First-principles data

At the DFT-r2SCAN level, CsRu₂O₅F in No. 109 shows a largest site-resolved magnetic moment of 1.17 μ_B, a saturation magnetization of 0.00 T and an energy of the lowest non-ferromagnetic order relative to the ferromagnetic state of -192 meV per magnetic atom.

As measured, TaTe2 (phase not stated) has a density of 9.4 g/cm³ (monoclinic). According to r²SCAN+rVV10, 2H-tantalum ditelluride has a D_calc of 8.76 g/cm^3 and a total DOS at the Fermi energy of 0.49 per eV per atom.

According to DFT-r2SCAN, L12 MnZn₃ has a D_calc of 7.54 g/cm^3, a ΔE vs. competing phases of -25 meV/atom, a cohesive energy per atom of 2.01 eV/atom and a total DOS at the Fermi energy of 0.37 per eV per atom.

At the r²SCAN+U level, MnSn(BO3)2 in R-3 shows an E_f of -2.4 eV/atom.

At the DFT-r2SCAN level, LiAc₂TaO₆ in No. 14 shows a D_calc of 9.10 g/cm^3, a ΔE vs. competing phases of -28 meV/atom and a cohesive energy per atom of 6.75 eV/atom.

According to r²SCAN+rVV10, BaSrH₃Cl in No. 156 has a magnetization M of 0.0 μB/atom.

At the r²SCAN+U level, Sr₈Ni₈O₂₃ in No. 1 shows an atomic volume of 12 A^3/atom.

According to DFT-r2SCAN, Be₁₈Al₂SiC₁₁ in No. 164 has a magnetization M of 0.0 μB/atom.

According to r²SCAN+U, SrCr₂O₄ in No. 227 has a largest site-resolved magnetic moment of 2.52 μ_B, a saturation magnetization of 0.80 T and an energy of the lowest non-ferromagnetic order relative to the ferromagnetic state of 6 meV per magnetic atom.

According to DFT-PBE, VMnCo₂ in No. 225 has a magnetization M of 1.4 μB/atom.

According to DFT-HSE06, Tl2HgTe4 in I-42d has a theoretical Eg of 1.1 eV.

In the lab, GdCrO4 (I41/amd) shows a saturation moment per atom of 1.312 μB (powder, 4 K, SQUID magnetometry at 9 T). At the r²SCAN+U level, gadolinium chromate(V) (GdCrO₄) in No. 141 shows a saturation magnetization of 1.14 T and an energy of the lowest non-ferromagnetic order relative to the ferromagnetic state of 2 meV per magnetic atom.

At the DFT-PBE level, Heusler Pd2TiAl in Fm-3m shows an E_f of -0.8 eV/atom.

According to r²SCAN+rVV10, HfBF in P-3m1 has an E_f of -2.1 eV/atom.

According to DFT-PBE, KLu3Au2O6 in R-3m has a magnetization M of 0.0 μB/atom.

At the DFT-HSE06 level, Ca₃Br₂F₄ in No. 139 shows a magnetization M of 0.0 μB/atom.

At the DFT-r2SCAN level, Na₃Cu₂(PO₄)₃ in No. 15 shows a theoretical smallest direct gap of 1.04 eV.

According to DFT-r2SCAN, MgZrF6 in Imm2 has a magnetization M of 0.0 μB/atom.

According to DFT-PBE, Y₃Sc₃CoPd₂ in No. 189 has a D_calc of 5.56 g/cm^3, a ΔE vs. competing phases of 15 meV/atom, a cohesive energy per atom of 4.65 eV/atom and a total DOS at the Fermi energy of 1.42 per eV per atom.

Experiment gives PbF4 (I4/mmm) a cohesive energy of 3.02 eV per atom (heats of formation). At the AFQMC on cohesion (with the RPA's size correction) level, lead tetrafluoride (PbF₄) in No. 139 shows an AFQMC cohesive energy of 3.38 eV/atom and a relative correlation contribution to the cohesive energy of 45 %.

According to r²SCAN+rVV10, CsK₂Ag₃P₂ in No. 166 has an atomic volume of 27 A^3/atom.

According to r²SCAN+rVV10, UCuSb₂ in No. 11 has an E_f of -0.4 eV/atom.

At the DFT-r2SCAN level, LaB3O6 in P21 shows a B0 of 163 GPa.

According to DFT-PBE, K2FeF6 in I4/mmm has an atomic volume of 17 A^3/atom.

At the GW (G0W0 from r²SCAN) level, CaZn₂P₂ in No. 164 (start: r²SCAN) shows a theoretical Eg of 1.8 eV.

At the a learned potential, on a structure that the potential relaxed and DFT didn't level, MnFeAsO5 in C2/c shows a MLIP-relaxed volume (no DFT relaxation) of 12.03 A^3/atom, a MLIP formation energy (MLIP-relaxed structure, no DFT relaxation) of -1.760 eV/atom and a MLIP energy above competing phases (MLIP-relaxed structure, no DFT relaxation) of 41 meV/atom.

According to r²SCAN+rVV10, Mg(ClO4)2·2H2O in C2/m has a magnetization M of 0.0 μB/atom.

At the DFT-r2SCAN level, Be2B2O5 in Pna21 shows an E_f of -2.8 eV/atom.

At the DFT-r2SCAN level, BaCdSb₂ in No. 44 shows a high-frequency dielectric constant ε∞ (r2SCAN) of 21.49.

At the DFT-r2SCAN level, ScMoGe in No. 139 shows a B0 of 136 GPa.

Experimentally, PtSb (P63/mmc) has a volume of 20.20 Å³/atom (diffraction). At the DFT-r2SCAN level, NiAs-type PtSb shows an atomic volume of 21 A^3/atom.

Measurements on Co3O4 (normal spinel, Fd-3m) find an ordered moment of 3.02 μB (for Co). According to r²SCAN+U, tricobalt tetroxide (Co₃O₄) in No. 43 (remark: the magnetic order is undecided) has a largest site-resolved magnetic moment of 2.72 μ_B, a saturation magnetization of 0.00 T and an energy of the lowest non-ferromagnetic order relative to the ferromagnetic state of -193 meV per magnetic atom.